First-principles data

BeWN2 (R3m, #160) / HSE06 / calculated minimum direct band gap 2.04 eV / calculated electronic band gap E_g with SOC included 1.77 eV
HgCd2ZnSb4 (Pc, #7) / HSE06 / calculated minimum direct band gap 0.64 eV / crystal density 7.17 g/cm3
MgPdO3 (P-31c, #163) / HSE06 / calculated minimum direct band gap 2.95 eV
Zn2Al2SnAs4Se (I-4m2, #119) / HSE06 / calculated minimum direct band gap 0.81 eV
Cs8Hf5O2H2F30 (P-1) / HSE06 / calculated minimum direct band gap 6.89 eV
Na2PbNiO4 (I212121, #24) / r2SCAN+U / calculated minimum direct band gap 1.23 eV
LaAgO2 (R-3m) / r2SCANh / calculated minimum direct band gap 4.15 eV / calculated electronic band gap E_g with SOC included 3.99 eV / crystal density 5.97 g/cm3 / energy relative to competing phases -1 meV/atom
La2MoO6 (I41/acd, #142) / HSE06 / calculated minimum direct band gap 4.39 eV / crystal density 5.78 g/cm3 / energy relative to competing phases -63 meV/atom; vs experiment: optical gap = 3.65 eV (at an unstated temperature, by reflection spectroscopy, on a powder)
AlSi4C4N (Cmc21, #36) / HSE06 / calculated minimum direct band gap 3.95 eV / crystal density 3.24 g/cm3 / energy relative to competing phases 25 meV/atom
AgAlTe2 (P-4m2) / HSE06 / calculated minimum direct band gap 1.48 eV; vs experiment: AgAlTe2 (chalcopyrite, I-42d): band gap = 2.27 eV (300 K)
Se8S (P1) / HSE06 / calculated minimum direct band gap 2.26 eV
AgAs2 (P21/c) / HSE06 / calculated minimum direct band gap 1.20 eV / crystal density 6.20 g/cm3 / energy relative to competing phases 11 meV/atom
CsTaB2O6 (Pmn21) / HSE06 / calculated minimum direct band gap 5.27 eV / calculated electronic band gap E_g with SOC included 4.95 eV
PbHf3O8 (Pmmm) / HSE06 / calculated minimum direct band gap 2.90 eV / crystal density 9.36 g/cm3
FeVO4-I / r2SCAN+U / calculated minimum direct band gap 2.61 eV; vs experiment: optical gap = 2.1 eV
Li2ZnNi2TiO6 (C2/m) / HSE06 / calculated minimum direct band gap 4.22 eV
scheelite-type SrMoO4 / HSE06 / calculated minimum direct band gap 5.41 eV / crystal density 4.65 g/cm3 / energy relative to competing phases -267 meV/atom; vs experiment: density = 4.662 g/cm³ (298 K)
SrCaPbMoO6 (Pc, #7) / r2SCAN / calculated minimum direct band gap 2.51 eV
MgBe3Se4 (P-4m2, #115) / HSE06 / calculated minimum direct band gap 3.49 eV / calculated electronic band gap E_g with SOC included 3.36 eV / crystal density 3.97 g/cm3 / energy relative to competing phases 54 meV/atom
IrPtP4 (Pbca, #61) / r2SCAN / calculated minimum direct band gap 1.06 eV
ZnSi3ON4 (Cc) / HSE06 / calculated minimum direct band gap 5.38 eV
AlGe8As (R3m) / HSE06 / calculated minimum direct band gap 0.74 eV
AgScV2Te4 (P2/m) / HSE06 / calculated minimum direct band gap 1.05 eV
GeO2 (I41/amd, #141) / HSE06 / calculated minimum direct band gap 5.16 eV; vs experiment: GeO2 (rutile, P42/mnm): band gap = 4.68 eV (10 K, optical absorption)
CaPtSn2O6 (Cmmm, #65) / HSE06 / calculated minimum direct band gap 2.12 eV
MgO (Fm-3m, #225) / HSE06 / calculated minimum direct band gap 6.61 eV; vs experiment: band gap = 7.67 eV (ground-state structure, not zinc-blende; at Γ)
ZnGe3Si4As2 (I-4m2) / HSE06 / calculated minimum direct band gap 0.70 eV
Rb3TlO3 (C2/m, #12) / HSE06 / calculated minimum direct band gap 2.75 eV / calculated electronic band gap E_g with SOC included 2.74 eV
Mo3O8F2 (P1, #1) / r2SCAN / calculated minimum direct band gap 3.01 eV / calculated electronic band gap E_g with SOC included 2.53 eV
LaOI (P4/nmm, #129) / r2SCAN / calculated minimum direct band gap 3.82 eV / calculated electronic band gap E_g with SOC included 3.52 eV; vs experiment: optical gap = 4.82 eV (powder, diffuse reflectance edge), band gap = 4.82 eV (powder, diffuse reflectance)
Y2AlTe2Cl5 (C2/m, #12) / HSE06 / calculated minimum direct band gap 3.18 eV
BaMgSiS4 (Ama2, #40) / HSE06 / calculated minimum direct band gap 4.36 eV